DFT results

tetragonal Cu<sub>2</sub>Si (P4/nmm), fixed Ni<sub>2</sub>Si cell by r2SCAN+SOC => density of states within about 0.2 eV of the Fermi energy 0.266 states/eV per atom
hexagonal Au<sub>5</sub>Ag (P-62m), shear strain of +1.5% between the [0001] and [11-20] directions by PBEsol => lowest zone-center optical phonon frequency (negative if imaginary) 47.40 cm⁻¹
orthorhombic TaVIr<sub>2</sub>O<sub>8</sub> (Immm), ε<sub>biax</sub> = -1% in the (001) plane by N12 => density of states within about 0.4 eV of the Fermi energy 0.481 states/eV per atom, highest spin moment of any atom 0.000 μ_B
orthorhombic Lu<sub>2</sub>B<sub>3</sub>C (Imm2) by PET-OMAD-S (machine-learned potential) (remark: without LO-TO splitting) => ω<sub>max</sub>(Γ) 869 cm⁻¹
D022 VNi3 (I4/mmm) by HSE06 => volume per atom 11 Å³ per atom; vs experimental value: volume 11.31 Å³/atom (diffraction)
L12 ZrRh3 (Pm-3m), +1.2% biaxial strain in the (111) plane by r2SCAN-L => volume per atom 16 Å³ per atom; vs experimental value: unstrained ZrRh3 (Pm-3m): volume 15.06 Å³/atom (diffraction)
orthorhombic YTeI (Pmmn) by rVV10 => incompressibility 23 GPa
cubic Cu<sub>3</sub>AsS<sub>4</sub> (P-43m), ε<sub>biax</sub> = +2% in the (111) plane by r2SCAN+SOC => density of states within about 0.2 eV of the Fermi energy 0.326 states/eV per atom, energy difference ΔE with respect to the unstrained lattice 6.537 meV atom⁻¹, avg. in-plane stress (+ = tension) 2.728 GPa
tetragonal InNi<sub>2</sub>Ga (P4/mmm) by HSE06 => calculated bandgap 0.0 eV
trigonal InAl<sub>3</sub>B<sub>2</sub>P<sub>6</sub> (P3m1) by PBEsol => volume per atom 18 Å³ per atom
herzenbergite (SnS), (001) biaxial strain, ε<sub>∥</sub> = +3%, ε<sub>⊥</sub> = 0 by r2SCAN (remark: without LO-TO splitting) => ω<sub>max</sub>(Γ) 298 cm⁻¹
LiAgPb2I6 (R3) by r2SCAN => ε<sub>s</sub> 21
tetragonal Ag<sub>2</sub>MnPbTe<sub>4</sub> (I-42m), fixed Ag<sub>2</sub>HgPbTe<sub>4</sub> cell by r2SCAN => mean nearest-neighbor separation 2.779 Å, ⟨d⟩ from the Mn site to its 4 NNs 2.726 Å
rhombohedral RhCuAl<sub>4</sub> (R-3m) by PET-MAD-S 1.6 (machine-learned potential) => volume per atom 16 Å³ per atom
cubic MgTiF<sub>6</sub> (Fm-3m) by AM05 (remark: without LO-TO splitting) => ω<sub>max</sub>(Γ) 663 cm⁻¹
tetragonal ZnPdCuSn (I-4m2) by LDA => calculated bandgap 0.0 eV
triclinic LaSeO<sub>3</sub>F (P-1), uniaxially strained by -3% along [001] by evGW0@r2SCAN => calculated minimum direct band gap 7.970 eV
BSe (R-3m) by PBEsol0 => calculated bandgap 3.4 eV
tetragonal LaCuAl<sub>2</sub>Ga (I4mm), ε<sub>biax</sub> = +3% in the (001) plane by r2SCAN => lattice strain perpendicular to the (001) planes -2.696 %
rhombohedral Al<sub>2</sub>PAs (R-3m), ε<sub>biax</sub> = +1.6% in the (0001) plane by PET-OMat-S (machine-learned potential) => energy difference ΔE with respect to the unstrained lattice 4.383 meV atom⁻¹, avg. in-plane stress (+ = tension) 2.515 GPa
orthorhombic SnCGeSi<sub>5</sub> (Pmm2) by HSE06 => lowest zone-center optical phonon frequency (negative if imaginary) 72.90 cm⁻¹
ReSSe (C2/m) by LDA (remark: doubtful: it includes the strain energy of another functional's geometry) => formation energy per atom -0.2 eV atom⁻¹
monoclinic La<sub>3</sub>YGePTe<sub>2</sub> (Pm) by PBEsol => density of states within about 0.4 eV of the Fermi energy 0.334 states/eV per atom, maximum phonon frequency at Γ (simulation cell) 252.6 cm⁻¹, ΔE<sub>mix</sub> vs. P2/m La<sub>4</sub>GePTe<sub>2</sub> and P2/m Y<sub>4</sub>GePTe<sub>2</sub> 16.57 meV atom⁻¹
hexagonal PtPd (P-6m2) by HSE06 => density of states within about 0.2 eV of the Fermi energy 1.040 states/eV per atom